First-principles data

SCAN+rVV10 gives a neutral oxygen vacancy defect in cubic K2NaCoN6O12 (space group Fm-3, no. 202) (44-atom cell, μ_i = μ_i(pure element)) (remark: doubtful: it includes the strain energy of another functional's geometry) an energy of formation of 2.20 eV.
CHGNet 0.3.0 (machine-learned potential) predicts that AgFeO2 (space group C2/c) (remark: doubtful: it relaxed to a cell whose proportions differ from the given one's by over 8%) has a cell volume per atom of 12.7 A^3/atom. Experiment gives AgFeO2 (R-3m) a volume of 12.39 Å³/atom (diffraction).
DFT (PBEsol) gives tetragonal Hf4AlP (space group I422, no. 97) a near-Fermi-level density of states (DOS, window half-width ≈ 0.4 eV) of 0.500 states/eV per atom.
DD-r2SCANH predicts that Ge substituting for Bi (6-fold site) in Bi2Se2ClI (space group P3m1) (1 in 8) has a calculated E_gap (HOMO-LUMO) of 1.013 eV, a total spin magnetic moment of the cell of 1 μB and a maximum atom-resolved spin moment of 0.237 μB.
hybrid DFT (HSE06) predicts that a neutral palladium antisite on the tantalum site in tetragonal TaPd9Ga2 (space group P4/mmm, no. 123) (48-atom cell, μ_i = μ_i(pure element)) (remark: doubtful: it includes the strain energy of another functional's geometry) has an energy of formation of 2.78 eV.
DFT (PBEsol) predicts that ZrAuCu2Ni2 (space group Imm2) has a cell volume per atom of 13.2 A^3/atom.
r2SCAN+D3(BJ) predicts that a two-dimensional (2D) nanosheet of trigonal AlSCl (space group P3m1, no. 156) (1L) has a cleavage energy of 0.24 J/m2.
SOGGA gives neutral interstitial helium in double perovskite Ca2FeSbO6 (40-atom cell, μ_i = μ_i(pure element)) (remark: not the ground state; doubtful: it includes the strain energy of another functional's geometry) an energy of formation of 1.62 eV.
DFT (PBEsol) gives orthorhombic MnBiSe2Br (space group Pnma, no. 62) (remark: not the ground state) a cell volume per atom of 24.8 A^3/atom.
mBEEF predicts that a neutral selenium vacancy defect (next to 1 As) in a sheet of AsSe2 (30-atom simulation cell, Se-rich chemical potentials) (remark: doubtful: it includes the strain energy of another functional's geometry) has an energy of formation of 0.60 eV.
DFT (r2SCAN) gives mercury-site copper (next to 1 Se and 3 Te) in orthorhombic CdHg3SeTe3 (space group Amm2, no. 38) (1 out of 12) a unit-cell edge length a of 4.529 angstrom, a lattice constant b of 9.075 angstrom, a unit cell dimension c of 12.85 angstrom, a doped-site bond distance d_avg, averaged over the 4 nearest neighbours of 2.550 angstrom and a relative change in volume per atom of -2.538 %.
DFT (r2SCAN) predicts that a neutral hafnium antisite on the bismuth site in orthorhombic CuBiHfS4 (space group Imma, no. 74) (28 atoms per supercell) has a mean outward relaxation of the nearest neighbours around the defect of -0.197 angstrom and a largest host-atom relaxation distance of 0.220 angstrom.
hybrid DFT (HSE06) predicts that neutral interstitial carbon in tetragonal La2H5 (space group I4_1/amd, no. 141) (28-atom simulation cell, H-rich chemical potentials) (remark: doubtful: it includes the strain energy of another functional's geometry) has an energy of formation of 1.56 eV.
r2SCAN+D4 predicts that triclinic Al2Si2S3O3 (space group P1, no. 1) (remark: doubtful) has a conduction-band effective mass of 0.55 m₀.
DFT (PBEsol) predicts that Ni substituting for Cr in Cu2Cr3TaS8 (space group R-3m) (1 in 6) (remark: not the ground state) has a near-Fermi-level density of states (DOS, window half-width ≈ 0.4 eV) of 0.393 states/eV per atom, a spin polarization around the Fermi energy of 12.18 %, a total spin magnetic moment of the cell of 12.97 μB and a maximum atom-resolved spin moment of 2.592 μB.
DFT (PBEsol) predicts that calcium-site yttrium in tetragonal calcium tungsten oxide (doped with 25% yttrium) (remark: doubtful: the cell isn't fully relaxed) has a total spin magnetic moment of the cell of 0.468 μB and a maximum atom-resolved spin moment of 0.114 μB.
DFT (PBEsol) gives magnesium-site molybdenum in antifluorite dimagnesium silicide (1 out of 16) a calculated E_gap (HOMO-LUMO) of 0.000 eV.
DFT (PBEsol) gives the (001) surface of CoAl12 (space group Im-3) (3.7 Å film) an E_surf of 1.20 J/m2.
BLYP predicts that monoclinic IrCo2Cu2Al5(010) surface (space group C2/m, no. 12) (8.0 Å slab) has a calculated VBM–CBM gap of 0.00 eV.
hybrid DFT (HSE06) gives tetragonal Mg3BN3 (magnesium boronitride) (space group P4/mmm, no. 123) (remark: doubtful) a hole effective mass (harmonic mean over directions) of 0.975 m₀.
DFT (r2SCAN) gives Pd6AuIn8 (space group R-3) an E_f of -0.51 eV per atom.
hybrid DFT (HSE06) gives BaCN2 (space group R-3c) a calculated largest gap near E_F of 3.290 eV and a calculated E_gap (HOMO-LUMO) of 3.290 eV.
PET-MAD-S 1.6 (machine-learned potential) gives monoclinic Ca2NbN3 (space group C2/c, no. 15) an E_f of -1.44 eV per atom.
PBEsol+U predicts that HoCuAs2 (space group P4/nmm) has a net magnetization of 0.99 μB/atom.
DFT (PBEsol) gives monoclinic Ba2Cu2BiS5(010) surface (space group C2/m, no. 12) (6.0 Å slab) an electron work function of 4.16 eV.
r2SCAN+D4 predicts that the (001) surface of Sr2NF (space group Fd-3m) (10.6 Å film) has an electron affinity of 1.35 eV.
DFT (PBEsol) predicts that a neutral aluminum antisite on the titanium site (15-fold site) in orthorhombic Ti3AlO (space group Cmcm, no. 63) (30 atoms per supercell) has a near-Fermi-level density of states (DOS, window half-width ≈ 0.4 eV) of 0.603 states/eV per atom.
DFT (r2SCAN) predicts that orthorhombic ordered Sn0.1Ge0.3Si0.6 (space group Imm2, no. 44) has a calculated largest gap near E_F of 0.273 eV and a calculated E_gap (HOMO-LUMO) of 0.273 eV.
hybrid DFT (HSE06) gives rhombohedral CdInSbSe(11-20) surface (space group R3m, no. 160) (13.4 Å slab) an electron affinity of 3.98 eV.
DFT (PBEsol) gives Na2GaBO4 (space group I-4) a bulk modulus K of 102 GPa.
hybrid DFT (HSE06) gives tetragonal La2Sc2Sb2P(100) surface (space group I4/mmm, no. 139) (4.8 Å slab) an electron work function of 2.89 eV.
DFT-LDA gives carbon-site boron (site 6 of 6) in rhombohedral Sn2Si5C6Ge (space group R3m, no. 160) (doped with 16.7% boron) a near-Fermi-level density of states (DOS, window half-width ≈ 0.4 eV) of 0.131 states/eV per atom.